{"formula": "Sn4S5TeSe2", "sg": "#8", "xc": "GGA-PBE", "formation enthalpy [eV atom⁻¹]": -0.32}
{"formula": "Ge4BiSb3Te10", "sg": "#6", "xc": "GGA-PBE", "remark": "doubtful: the gap is so narrow that the bands may be inverted", "directionally averaged hole effective mass (harmonic mean) [m_0]": 0.243}
{"formula": "In3GaSb2P2", "sg": "Amm2", "xc": "r2SCAN+D3(BJ)", "compression modulus [GPa]": 59}
{"formula": "tantalum pentoxide", "sg": "#59", "xc": "GGA-PBEsol", "average volume per atom [Å³/atom]": 13.8, "expt.": "Ta2O5 (Pmmm): volume = 12.73 Å³/atom (diffraction)"}
{"formula": "ZnMg3O4", "sg": "#65", "xc": "GGA-PBEsol", "static relative permittivity": 12.7}
{"formula": "Ba3SrH6N2Se12", "sg": "P-6", "xc": "r²SCAN", "directionally averaged hole effective mass (harmonic mean) [m_0]": 1.016}
{"formula": "Ti6ZrHfSi8", "sg": "#65", "xc": "MACE-MPA-0 (machine-learned potential)", "formation enthalpy [eV atom⁻¹]": -0.52}
{"formula": "Zn3V", "sg": "#221", "xc": "GGA-PBEsol", "average volume per atom [Å³/atom]": 13.3, "expt.": "volume = 14.24 Å³/atom (diffraction)"}
{"formula": "HgCuLiI4", "sg": "#16", "xc": "PBE+D3(BJ)", "aggregate compressional wave velocity V_P [km s⁻¹]": 2.317, "transverse acoustic velocity v_T in polycrystalline form [km s⁻¹]": 1.152, "θ_D from elastic constants [K]": 119.0}
{"formula": "Ba3GaN3", "sg": "P63/m", "case": "(0001) surface, 8.5 Å film", "xc": "GGA-PBEsol", "surface energy σ [J/m2]": 0.43}
{"formula": "half-Heusler SnAuMg", "case": "neutral vacant Mg site, periodic cell with 24 atoms", "xc": "r2SCAN+rVV10", "remark": "doubtful", "near-Fermi-level density of states (DOS, window half-width ≈ 0.4 eV) [states/eV per atom]": 0.361}
{"formula": "GeSb2Se4", "sg": "#166", "xc": "r²SCAN", "near-Fermi-level density of states (DOS, window half-width ≈ 0.4 eV) [states/eV per atom]": 0.388}